Simulation summary

Task: estimate the HSE06 result for MgSc₂Pd₃ [P4/mmm] (at 5 GPa).
Answer: calculated energy gap 0.0 eV

Q: What does HSE06 give for CsK₂CeCl₆ [R3]?
A: The calculated energy gap is 4.9 eV.

Q: What does HSE06 give for NbInPb [Cmcm]?
A: The calculated energy gap is 0.0 eV.

Q: What does PBEsol+D3 give for BeMgCd2Te4 [P-42m]?
A: The calculated energy gap is 1.4 eV.

Task: estimate the HISS result for gamma-Si3N4 [Fd-3m] (+3.6% shear strain between [001] and [110]).
Answer: calculated energy gap 5.1 eV
When unstrained Si3N4 (cubic spinel, Fd-3m) is measured, the band gap is 4.8 eV (powder, soft X-ray absorption and emission spectroscopy).

Task: estimate the r²SCAN result for PbReF6 [R-3] (remark: doubtful: it relaxed to a cell whose proportions differ from the given one's by over 8%).
Answer: calculated energy gap 2.4 eV

Task: estimate the HISS+SOC result for Ir₂ZnGe [P4/mmm].
Answer: calculated energy gap 0.0 eV

Q: What does GGA-PBEsol give for Mg₃HgS₄ [P-43m] (at 4 GPa)?
A: The calculated energy gap is 2.1 eV.

Task: estimate the HISS+SOC result for SrPbO₃ [R-3] (on the lattice of BaPbO3).
Answer: calculated energy gap 3.3 eV
Experiment gives unstrained SrPbO3 (Pnma) a band gap of 1.76 eV (optical).

Task: estimate the GGA-PBEsol result for NbWSe₄ [P2/m].
Answer: calculated energy gap 0.0 eV

Task: estimate the HSE06 result for CdZnS₂ [P-4m2] (at 1.5 GPa).
Answer: calculated energy gap 2.6 eV

Task: estimate the HSE06 result for KAgF₂ [P6₃/mmc].
Answer: calculated energy gap 3.6 eV